HSE06 gives MgGeN2 (R-3m) a mean atomic volume of 9.3 Å3/atom.
LDA gives Sc6Mg2O (Fm-3m) a mean atomic volume of 19.4 Å3/atom.
PET-OMat-S (machine-learned potential) predicts that PbTl2HgBr4 (C2/m) has a mean atomic volume of 37.2 Å3/atom.
r2SCAN gives Pd2Te (P63/mmc) a mean atomic volume of 19.5 Å3/atom.
rSCAN gives Rh4TiHf3P4 (P-43m) a mean atomic volume of 16.9 Å3/atom.
mBEEF gives Ca2Cs2AsP (P4mm) a mean atomic volume of 37.1 Å3/atom.
r2SCAN predicts that LiY2Mg (P4mm) has a mean atomic volume of 27.3 Å3/atom.
PBEsol predicts that Hf2Si (I4/mcm) has a mean atomic volume of 18.2 Å3/atom.
HSE06 gives Sn3Si4C3 (R3m) a mean atomic volume of 17.7 Å3/atom.
PET-OMat-S (machine-learned potential) predicts that Ti3CN2 (Immm) has a mean atomic volume of 9.8 Å3/atom.
LDA predicts that InCaN (P4/nmm) has a mean atomic volume of 17.2 Å3/atom.
PBEsol gives GaAl2N3 (Cmc21) a mean atomic volume of 10.8 Å3/atom.
optPBE-vdW gives ZnPdRhAl (Imm2) a mean atomic volume of 14.1 Å3/atom.
r²SCAN+rVV10+SOC predicts that Pb4SrBaTe6 (C2/m) has a mean atomic volume of 36.2 Å3/atom.
HSEsol gives BePbSb2 (I-42d) (+1% biaxial strain in the (100) plane) a mean atomic volume of 28.5 Å3/atom.
MACE-MPA-0 (machine-learned potential) gives L12 Pd3Sn (Pm-3m) a mean atomic volume of 16.7 Å3/atom. When Pd3Sn (Pm-3m) is measured, the volume is 15.71 Å³/atom (diffraction).